Computed values

r2SCAN gives Y3B (Pmma, orthorhombic) a V/N of 25.9 A^3/atom.
r2SCAN+rVV10 predicts that VSbF8 (C2/m, monoclinic) has a V/N of 12.5 A^3/atom.
r2SCAN+rVV10 predicts that Bi2IrVTe6 (I4/mmm) has a V/N of 27.3 A^3/atom.
r2SCAN+U+rVV10 predicts that Bi2Fe2O5 (Ima2, orthorhombic) has a V/N of 14.5 A^3/atom.
PBEsol gives Be2As2O7 (Cmmm) a V/N of 9.5 A^3/atom.
r2SCAN predicts that Ac2PdSiO6 (P21/c, monoclinic) has a V/N of 14.9 A^3/atom.
r2SCAN gives MgVBe2 (Pmm2, orthorhombic) a V/N of 13.2 A^3/atom.
r2SCAN gives Ta3Mo3C (Cm, monoclinic) a V/N of 15.1 A^3/atom.
r2SCAN+rVV10 gives CsIn3Te4 (P4/mcc, tetragonal) a V/N of 35.2 A^3/atom.
r2SCAN+rVV10 predicts that Bi2CdHfS6 (Pbcn, orthorhombic) (non-spin-polarized) has a V/N of 23.1 A^3/atom.
r2SCAN+rVV10 predicts that HgMn4Te4 (P4/nmm) has a V/N of 29.0 A^3/atom.
r2SCAN+rVV10 predicts that Ba5CuC2O2 (Pm, monoclinic) has a V/N of 28.6 A^3/atom.
PBEsol predicts that Mn2Fe5Be6 (R-3m, rhombohedral) has a V/N of 9.0 A^3/atom.
r2SCAN+U predicts that Fe2W2O9 (Cmc21, orthorhombic) has a V/N of 14.0 A^3/atom.
r2SCAN+rVV10 gives Bi (I-43d) a V/N of 33.9 A^3/atom. In the lab, Bi (R-3m) shows a volume of 35.38 Å³/atom (diffraction).
r2SCAN predicts that ZrNbO4 (P-421m) has a V/N of 12.3 A^3/atom.
r2SCAN predicts that BaSiBi2 (P21, monoclinic) has a V/N of 34.4 A^3/atom.
r2SCAN+rVV10 predicts that RbMgScS3 (Cmcm) has a V/N of 24.4 A^3/atom.
r2SCAN gives PtAlNbO6 (P-421m) a V/N of 10.5 A^3/atom.
r2SCAN gives BeGeO3 (Cmcm, orthorhombic) a V/N of 8.8 A^3/atom.
r2SCAN+rVV10 gives CaY2S4 (P2/m) a V/N of 25.0 A^3/atom.
r2SCAN gives CrGa4Ge (I4/mcm, tetragonal) a V/N of 17.4 A^3/atom.
PBEsol predicts that ThCr2GeC (Cmcm, orthorhombic) has a V/N of 15.0 A^3/atom.
r2SCAN gives TlCuFe2Se2S2 (P2) a V/N of 25.3 A^3/atom.